HSE06+D3(BJ) predicts that HfSSe (P3m1) ((0001) in-plane biaxial strain of -1%) has a volume per atom of 22.1 Å³/atom.
rVV10 gives 3R-MoSe₂ a ΔHf of -0.59 eV per atom. Experiment gives MoSe2 (P63/mmc) a formation enthalpy of -234.4 kJ/mol (298 K, fluorine combustion calorimetry).
PET-OMAD-S (machine-learned potential) gives IrMo₄Rh₃ (I4/mmm) a volume per atom of 14.3 Å³/atom.
r2SCAN meta-GGA gives Sn₂SrTe₃ (P-3m1) a calculated band gap Eg of 0.90 eV.
PET-MAD-S 1.6 (machine-learned potential) predicts that YScIn2N4 (P-42m) has a bulk modulus K of 127 GPa.
SCAN gives AlCuNiZr (F-43m) a density of states within about 0.2 eV of the Fermi energy of 0.419 states/eV per atom and a ⟨vF⟩ of 4.021 10⁵ m/s.
PET-MAD-S 1.6 (machine-learned potential) predicts that GeSiSnSr₂ (Pm) has a Voigt–Reuss–Hill shear modulus of 23.39 GPa, a VRH Young's modulus of 58.03 GPa, a ν_VRH of 0.240, a longitudinal acoustic velocity (polycrystalline average) of 3.804 km s⁻¹, a polycrystalline shear wave velocity of 2.224 km s⁻¹ and a Debye temperature ΘD from the average sound velocity of 242.6 K.
DFT-LDA gives Ca4P2O (I4/mmm) a volume per atom of 20.5 Å³/atom.
PBEsol+DMFT predicts that GeMo₂Si₇W₂ (I4mm) has a largest lasting magnetic moment of any d shell in the paramagnetic regime of 0.072 μ_B, a maximum short-time (τ = 0) d-shell moment of 1.669 μ_B and an effective mass enhancement of 1.031.
DFT (PBEsol) gives TiNbWRu (Pmmm) (remark: without LO-TO splitting) a highest Γ-point phonon frequency of 299 cm-1.
HSE06 hybrid DFT predicts that Au₂B (P6₃/mmc) (same cell size and shape as Pt₂B) has a calculated band gap Eg of 0.00 eV.
DFT (PBEsol) predicts that TiTe (P-6m2) has a volume per atom of 20.4 Å³/atom. When TiTe (P63/mmc) is measured, the volume is 20.34 Å³/atom (diffraction).